First-principles data

1. triclinic Be2SnGePAs3 (space group P1, no. 1): r²SCAN volume 20 Å3/atom
2. trigonal CdMg7S6Se2 (space group P3m1, no. 156): GGA-PBEsol volume 24 Å3/atom
3. CdI2 (space group R-3m): MACE-MPA-0+D3(BJ) (machine-learned potential) volume 35 Å3/atom [lab value: CdI2 (P3m1): volume 35.47 Å³/atom (diffraction)]
4. AlAsO4 (space group P21): MACE-MPA-0 (machine-learned potential) volume 17 Å3/atom [lab value: AlAsO4 (P3121): volume 13.66 Å³/atom (diffraction)]
5. orthorhombic CaPd6Bi (space group Cmmm, no. 65), P4/mmm atomic arrangement: r²SCAN volume 17 Å3/atom
6. orthorhombic Fr8HfZrTe8 (space group Amm2, no. 38): HSE volume 54 Å3/atom
7. tetragonal Ca3RuFe2O9 (space group P4/mmm, no. 123): SevenNet-0 (machine-learned potential) volume 12 Å3/atom
8. CoGaGe (space group Pnma), -0.75% biaxial strain in the (001) plane: r²SCAN volume 14 Å3/atom
9. orthorhombic cesium lead iodide dibromide (space group Cmc21, no. 36): AM05 volume 42 Å3/atom
10. rhombohedral YCo2NiGa4 (space group R-3m, no. 166): HISS volume 15 Å3/atom
11. tetragonal Mo10B4AsP (space group I422, no. 97), uniaxial strain ε = +1% along [100]: GGA-PBEsol volume 12 Å3/atom
12. ZnInF6 (space group R-3): PET-OMAD-S (machine-learned potential) volume 14 Å3/atom
13. C10H6Cl2N2S2 (space group P-1): r2SCAN+D3(BJ) volume 12 Å3/atom [lab value: volume 12.72 Å³/atom (153 K, diffraction)]
14. tetragonal K2AgBr7 (space group I4/mmm, no. 139): LDA volume 32 Å3/atom
15. In2Ga4AlP7 (space group R3m): GGA-PBEsol volume 22 Å3/atom
16. trigonal Hf3Se2Te4 (space group P-3m1, no. 164): rVV10 volume 29 Å3/atom